DFT-r2SCAN run on orthorhombic Ta4SiCN2 (space group Pmm2, #25) finished: heat of formation = -0.49 eV/atom
r²SCAN+SOC run on trigonal Mg4Bi (space group P-3m1, #164) finished: average volume per atom = 24.9 Å3/atom
TM run on hexagonal Mg3RhAl3Si2 (space group P-62m, #189) finished: heat of formation = -0.33 eV/atom
DFT-PBEsol run on KSePS (space group Cc) finished: ε(0) = 8.2
DFT-PBEsol run on CdZn2S3 (space group P3m1), +2.4% biaxial strain in the (11-20) plane, other dimensions held finished: average electron effective mass = 0.14 mₑ
LAK run on tetragonal NiPt4Al5 (space group P4/mmm, #123) (remark: doubtful: it includes the strain energy of another functional's geometry) finished: heat of formation = -0.87 eV/atom
PET-OMat-S (machine-learned potential) run on cubic MnPd2Pb (space group Fm-3m, #225), (001) plane strained biaxially by -1.2% finished: lowest zone-centre optic mode frequency (negative when imaginary) = 84.33 cm^-1
AK13 run on trigonal CaMg2Se3 (space group P-3m1, #164) finished: direction-averaged optical dielectric constant = 4.973, mean long-wavelength refractive index = 2.230, birefringence Δn (n_e − n_o) = 0.011
DFT-PBEsol run on trigonal PdInSb (space group P3m1, #156) finished: compression modulus = 73 GPa
DFT-PBEsol run on orthorhombic Cd2Mg2STe2Se (space group Amm2, #38) finished: average volume per atom = 29.3 Å3/atom
optB88-vdW run on rhombohedral aluminium chloride (space group R-3, #148), at a pressure of 6 GPa finished: average volume per atom = 18.9 Å3/atom [measured: AlCl3 (C2/m) at ambient pressure: volume 22.09 Å³/atom (diffraction)]
DFT-r2SCAN run on InAl4N5 (space group R-3m), -1.6% biaxial strain in the (0001) plane (remark: without LO-TO splitting) finished: top zone-centre optical mode = 843 cm^-1
DFT-PBEsol run on orthorhombic KRbPdH2 (space group Cmcm, #63) finished: direction-averaged hole mass m_h (harmonic mean) = 1.468 mₑ, VRH shear modulus G = 9.24 GPa, E_VRH = 23.56 GPa, maximum zone-centre phonon frequency ω_max of the modelled cell = 1696 cm^-1, formation energy referenced to the I4/mmm phases of Rb2PdH2 and K2PdH2 = 3.975 meV/atom, Poisson's ratio (Voigt–Reuss–Hill average) = 0.275
PET-OMAD-S (machine-learned potential) run on trigonal NaGaAsH (space group P3m1, #156) finished: compression modulus = 34 GPa
optB88-vdW run on monoclinic PtSnSeS2 (space group C2/m, #12), (010) plane strained biaxially by -2.25% finished: average volume per atom = 24.6 Å3/atom
DFT-PBEsol run on rhombohedral Ga7As4Sb3 (space group R3m, #160), at a pressure of 8 GPa finished: lowest zone-centre optic mode frequency (negative when imaginary) = 26.39 cm^-1
PET-OMat-S (machine-learned potential) run on rhombohedral cobalt(II) titanate (space group R-3, #148) finished: average volume per atom = 10.5 Å3/atom [measured: volume 10.31 Å³/atom (diffraction)]
DFT (LDA) run on tetragonal MgCd3Zr4Zn4 (space group I4mm, #107) (remark: doubtful: it includes the strain energy of another functional's geometry) finished: heat of formation = -0.12 eV/atom
CHGNet 0.3.0 (machine-learned potential) run on tetragonal BaCoCu2O4 (space group P4/mmm, #123) finished: lowest zone-centre optic mode frequency (negative when imaginary) = -192.7 cm^-1
MACE-MPA-0 (machine-learned potential) run on rhombohedral Pd5Sn (space group R32, #155) finished: compression modulus = 148 GPa
DFT-r2SCAN run on NaAuH2 (space group R-3m) (remark: doubtful) finished: direction-averaged hole mass m_h (harmonic mean) = 0.522 mₑ
DFT-PBEsol run on tetragonal TiZrBi (space group I4/mmm, #139) (remark: without LO-TO splitting) finished: top zone-centre optical mode = 239 cm^-1
DFT-PBEsol run on monoclinic LuWN3 (space group Pm, #6) finished: direction-averaged hole mass m_h (harmonic mean) = 0.377 mₑ, VRH shear modulus G = 53.24 GPa, E_VRH = 142.4 GPa, Poisson's ratio (Voigt–Reuss–Hill average) = 0.338, speed of sound (longitudinal, polycrystalline) = 4.849 km s⁻¹
r²SCANh run on Sn4SiGe3 (space group Cm), +0.5% uniaxial strain along [001] finished: computed E_g (direct) = 0.204 eV